First-principles data

Fe2InB2 in Cmmm / r²SCAN / atomic volume: 10.4 A^3/atom
ZrVC in C2/m / PET-OMAD-S (machine-learned potential) / atomic volume: 13.6 A^3/atom
NaYAs2O7 in C2 / PET-OMAD-S (machine-learned potential) / atomic volume: 14.7 A^3/atom
Mg2Ge3S3Se2 in R-3m / HSE06 / atomic volume: 20.2 A^3/atom
SrGeF6 in Fm-3m / HSE06 / atomic volume: 18.7 A^3/atom
KCdSbCl6 in P312, -2% biaxial strain in the (0001) plane / HSE06 / atomic volume: 31.5 A^3/atom
InAlO3 in R3c / LDA / atomic volume: 9.8 A^3/atom
half-Heusler MgAuSn / MS0 / atomic volume: 21.8 A^3/atom [lab value: volume 21.95 Å³/atom (diffraction)]
PdCuS2 in Pmna / GGA-PBEsol / atomic volume: 17.9 A^3/atom
Os2B3 in P63/mmc / HSE06 / atomic volume: 9.4 A^3/atom
In2Te5 in C2/m / HSE06+D3(BJ) / atomic volume: 31.8 A^3/atom [lab value: In2Te5 (C2/c): volume 35.19 Å³/atom (diffraction)]
Ta2W3 in R-3m / PET-OMAD-S (machine-learned potential) / atomic volume: 16.4 A^3/atom
ordered Mg0.5Cd0.5Se in R3m, -3.6% uniaxial strain along [0001] / GGA-PBEsol / atomic volume: 26.8 A^3/atom
NaRbTe in F-43m / GGA-PBEsol / atomic volume: 41.7 A^3/atom
In2Ga2NAs3 in P3m1 / HSE06 / atomic volume: 22.6 A^3/atom
Ba2S3 in Cmc21 / r²SCAN / atomic volume: 29.9 A^3/atom